Calculated properties

monoclinic GaAl5N3P3 (Cm, #8), scandium replacing aluminum (Sc_Al) (site 1 of 5), substitution level 1/15 by PET-OMAD-S (machine-learned potential) → substitution energy -1.08 eV
MoO3 (P4/nmm) by LDA → highest zone-centre vibration of the computed cell 1009 cm⁻¹
tetragonal LaIr2Si2 (P4/nmm, #129) by PBEsol → lattice constant a 4.174 Å, lattice constant c 9.919 Å, density 11.14 g/cm³, mean distance to the nearest neighbour 2.584 Å, shortest distance between two atoms 2.434 Å; vs lab value: a = 4.187, c = 9.938 Å (powder XRD)
RbH (I4/mmm), neutral Rb vacancy, under -2% of biaxial strain in the (001) plane, 32-atom cell by PBEsol (remark: doubtful) → net spin moment of the cell 0.925 μB
Pt2Pd3 (Immm), (001) surface, 13.9 Å film by PBEsol → density of states within about 0.2 eV of the Fermi level 1.959 states/eV per atom
cubic SnSi3C4 (P-43m, #215) by PBE → highest zone-centre vibration of the computed cell 772.4 cm⁻¹, energy of mixing from SiC and SnC in the F-43m structure 92.94 meV/atom
hexagonal barium diiodide (BaI2) (P-62m, #189), selenium replacing iodine (Se_I) (4-fold site), 8.33% Se substitution by PBE (remark: doubtful) → largest spin moment on one atom 0.265 μB
hexagonal GaVC2 (P63mc, #186) by PET-MAD-S 1.6 (machine-learned potential) → elastic constant C44 59.92 GPa, Poisson's ratio (Hill average) 0.320, longitudinal speed of sound in a polycrystal 7.280 km/s, transverse speed of sound in a polycrystal 3.744 km/s, elastic Debye temperature 545.7 K